Calculated properties

Calculations on TiSnSi2O8 in P-4m2, no. 115 with DFT-PBEsol yield a volumetric mass density of 2.246 g/cc, a mean NN distance of 1.664 Å, a lattice constant a of 5.670 Å and a c-axis lattice parameter of 8.067 Å. Calculations on Zr2Te2SeS in P3m1, no. 156 with PBE+D3(BJ) yield a volumetric mass density of 5.873 g/cc, a mean NN distance of 2.708 Å, a lattice constant a of 3.776 Å, a c-axis lattice parameter of 12.57 Å and an average Zr-site bond length (6 nearest neighbors) of 2.757 Å. Calculations on InGaN2 in P3m1 with DFT-r2SCAN yield a volumetric mass density of 6.561 g/cc, a mean NN distance of 1.994 Å, a lattice constant a of 3.359 Å, a c-axis lattice parameter of 5.505 Å and an average N-site bond length (4 nearest neighbors) of 2.062 Å. Calculations on PbSnNF in Amm2, no. 38 with rev-vdW-DF2 yield a volumetric mass density of 7.749 g/cc, a mean NN distance of 2.311 Å, a lattice constant a of 3.597 Å, a lattice parameter b of 3.555 Å, a c-axis lattice parameter of 12.03 Å and an average N-site bond length (5 nearest neighbors) of 2.516 Å. With DFT-PBEsol, we obtain for Mo4Se7Te in Cm, no. 8 a volumetric mass density of 6.742 g/cc, a mean NN distance of 2.537 Å, a lattice constant a of 11.97 Å, a lattice parameter b of 6.490 Å, a c-axis lattice parameter of 8.969 Å and a cell angle beta (conventional cell) of 131.2 degrees. With DFT-PBEsol, we obtain for PtNi2 in P-3m1, no. 164 a volumetric mass density of 14.08 g/cc, a mean NN distance of 2.485 Å, a lattice constant a of 2.629 Å, a c-axis lattice parameter of 6.154 Å and an average Pt-site bond length (12 nearest neighbors) of 2.625 Å. With DFT-PBE, we obtain for TiMoAl6 in P4/mmm, no. 123 a volumetric mass density of 4.114 g/cc, a mean NN distance of 2.697 Å, a lattice constant a of 3.814 Å, a c-axis lattice parameter of 8.484 Å and an average Mo-site bond length (12 nearest neighbors) of 2.807 Å. With DFT-PBEsol, we obtain for AuInSTe in I212121, no. 24 a volumetric mass density of 7.050 g/cc, a mean NN distance of 2.553 Å, a lattice constant a of 6.003 Å, a lattice parameter b of 6.069 Å, a c-axis lattice parameter of 12.19 Å and an average Au-site bond length (4 nearest neighbors) of 2.600 Å. As measured, GeSe2 (amorphous) has a density of 4.16 g/cm³ (293 K). Calculations on GeSe2 in P-3m1 with rVV10 yield a volumetric mass density of 5.414 g/cc, a mean NN distance of 2.635 Å, a lattice constant a of 3.711 Å, a c-axis lattice parameter of 5.931 Å and a minimum pair distance r_min around Ge sites of 2.635 Å. In the lab, RbO3Br (R3m) shows a = 6.218, c = 8.099 Å (298 K, X-ray powder diffraction). Calculations on RbO3Br in R3m, no. 160 with DFT-PBEsol yield a volumetric mass density of 3.996 g/cc, a mean NN distance of 1.954 Å, a lattice constant a of 6.143 Å, a c-axis lattice parameter of 8.138 Å and an average Rb-site bond length (12 nearest neighbors) of 3.194 Å. Calculations on PbSrZr2O6 in Amm2, no. 38 with DFT-PBE yield a volumetric mass density of 6.471 g/cc, a mean NN distance of 2.135 Å, a lattice constant a of 8.327 Å, a lattice parameter b of 5.888 Å, a c-axis lattice parameter of 6.001 Å and an average Pb-site bond length (12 nearest neighbors) of 3.004 Å. Calculations on SnSiO4 in P2, no. 3 (pressurized to 6 GPa) with DFT-PBEsol yield a volumetric mass density of 5.324 g/cc, a mean NN distance of 1.760 Å, a d_min(Sn–first shell) of 1.963 Å, a distance from tin to the furthest atom in its first coordination sphere of 2.161 Å and a volume strain ε_V of -21.44 %. Calculations on Ba2NbSnO6 in P4/mmm, no. 123 with DFT-r2SCAN yield a volumetric mass density of 6.852 g/cc, a mean NN distance of 2.228 Å, a lattice constant a of 5.852 Å, a c-axis lattice parameter of 4.120 Å and an average Nb-site bond length (6 nearest neighbors) of 2.055 Å. With DFT-PBEsol, we obtain for CoTiCu2 in Pmmm, no. 47 a volumetric mass density of 8.150 g/cc, a mean NN distance of 2.362 Å, a lattice constant a of 2.554 Å, a lattice parameter b of 3.872 Å, a c-axis lattice parameter of 4.820 Å and an average Ti-site bond length (12 nearest neighbors) of 2.584 Å. With DFT-PBEsol, we obtain for CuRu3 in R-3m, no. 166 a volumetric mass density of 11.65 g/cc, a mean NN distance of 2.629 Å, a lattice constant a of 2.652 Å, a c-axis lattice parameter of 25.74 Å and an average Ru-site bond length (12 nearest neighbors) of 2.642 Å. With DFT-PBE, we obtain for Sr6N2BiAs in Fm-3m a volumetric mass density of 4.968 g/cc, a mean NN distance of 2.811 Å, a lattice constant a of 10.38 Å and an average As-site bond length (12 nearest neighbors) of 3.672 Å. With DFT-PBEsol, we obtain for ZrCrO5 in Pm a volumetric mass density of 4.348 g/cc, a mean NN distance of 1.795 Å, a lattice constant a of 3.902 Å, a lattice parameter b of 3.567 Å, a c-axis lattice parameter of 6.170 Å and a cell angle beta (conventional cell) of 96.91 degrees. In the lab, VSi2 (P6422) shows a density of 4.71 g/cm³ (CrSi2 type, X-ray) and a = 4.562, c = 6.359 Å (hexagonal, CrSi2 type). With DFT-PBE, we obtain for C40 VSi2 a volumetric mass density of 4.642 g/cc, a mean NN distance of 2.489 Å, a lattice constant a of 4.567 Å, a c-axis lattice parameter of 6.363 Å and a minimum pair distance r_min around V sites of 2.506 Å. Calculations on NiCuSn2 in Pnnm, no. 58 with DFT-PBE yield a volumetric mass density of 8.173 g/cc, a mean NN distance of 2.608 Å, a lattice constant a of 5.120 Å, a lattice parameter b of 7.034 Å, a c-axis lattice parameter of 4.058 Å and an average Ni-site bond length (8 nearest neighbors) of 2.640 Å. Calculations on Fe2Sb in P4/nmm, no. 129 with DFT-PBE yield a volumetric mass density of 8.068 g/cc, a mean NN distance of 2.548 Å, a lattice constant a of 3.988 Å, a c-axis lattice parameter of 6.041 Å and an average Sb-site bond length (9 nearest neighbors) of 2.774 Å. Calculations on Zn3InAlO6 in R3m, no. 160 with DFT-r2SCAN yield a volumetric mass density of 5.488 g/cc, a mean NN distance of 1.979 Å, a lattice constant a of 3.301 Å, a c-axis lattice parameter of 41.75 Å and an average Al-site bond length (6 nearest neighbors) of 2.090 Å. With DFT-r2SCAN, we obtain for PbZrN2 in P4/nmm a volumetric mass density of 8.239 g/cc, a mean NN distance of 2.136 Å, a lattice constant a of 4.043 Å, a c-axis lattice parameter of 8.052 Å and an average Zr-site bond length (5 nearest neighbors) of 2.151 Å. Calculations on Sn2BiNbO6 in P4/mmm, no. 123 with DFT-PBEsol yield a volumetric mass density of 7.156 g/cc, a mean NN distance of 2.209 Å, a lattice constant a of 4.194 Å, a c-axis lattice parameter of 8.381 Å and an average Sn-site bond length (12 nearest neighbors) of 2.966 Å. As measured, Pd2Ge (Fe2P type, P-62m) has a density of 10.69 g/cm³ (X-ray density). With DFT-PBEsol, we obtain for Pd2Ge in P63/mmc, no. 194 a volumetric mass density of 10.79 g/cc, a mean NN distance of 2.571 Å, a lattice constant a of 4.264 Å, a c-axis lattice parameter of 5.578 Å and a mean distance between the Pd site and its first-shell neighbors of 2.779 Å. In the lab, MgCo2O4 (Fd-3m) shows a = 8.11 Å (spinel). With DFT-PBEsol, we obtain for spinel MgCo2O4 a volumetric mass density of 5.170 g/cc, a mean NN distance of 1.918 Å, a lattice constant a of 8.091 Å and an average Co-site bond length (6 nearest neighbors) of 1.911 Å. Calculations on MgSnO3 in P4mm with PBE+D3(BJ) yield a volumetric mass density of 4.563 g/cc, a mean NN distance of 2.015 Å, a lattice constant a of 3.735 Å, a c-axis lattice parameter of 4.983 Å and an average Sn-site bond length (5 nearest neighbors) of 2.030 Å. Calculations on Li2SbNbO6 in R-3, no. 148 with DFT-PBE yield a volumetric mass density of 4.987 g/cc, a mean NN distance of 1.986 Å, a lattice constant a of 5.197 Å, a c-axis lattice parameter of 13.86 Å and an average Sb-site bond length (6 nearest neighbors) of 2.006 Å. Calculations on MgZnTe2 in Cm, no. 8 with DFT-PBEsol yield a volumetric mass density of 4.673 g/cc, a mean NN distance of 2.673 Å, a lattice constant a of 16.32 Å, a lattice parameter b of 4.403 Å, a c-axis lattice parameter of 7.689 Å and a cell angle beta (conventional cell) of 117.5 degrees. Calculations on HfZrSi2S8 in P422, no. 89 with DFT-PBEsol yield a volumetric mass density of 4.493 g/cc, a mean NN distance of 2.253 Å, a lattice constant a of 6.268 Å, a c-axis lattice parameter of 5.479 Å and an average Si-site bond length (4 nearest neighbors) of 2.175 Å. When FeCo (Pm-3m) is measured, the density is 8.2 g/cm³ (wairauite) and a = 2.85 Å (simple cubic). Calculations on FeCo in Pm-3m, no. 221 with DFT-PBEsol yield a volumetric mass density of 8.709 g/cc, a mean NN distance of 2.422 Å, a lattice constant a of 2.797 Å and an average Co-site bond length (12 nearest neighbors) of 2.547 Å. With DFT-PBEsol, we obtain for LaInOTe in R3m, no. 160 a volumetric mass density of 6.457 g/cc, a mean NN distance of 2.631 Å, a lattice constant a of 4.030 Å, a c-axis lattice parameter of 21.79 Å and an average O-site bond length (3 nearest neighbors) of 2.332 Å. With r²SCAN+rVV10, we obtain for InB2N3 in Fmm2, no. 42 a volumetric mass density of 4.566 g/cc, a mean NN distance of 1.558 Å, a lattice constant a of 6.284 Å, a lattice parameter b of 8.473 Å, a c-axis lattice parameter of 4.876 Å and an average In-site bond length (3 nearest neighbors) of 2.031 Å.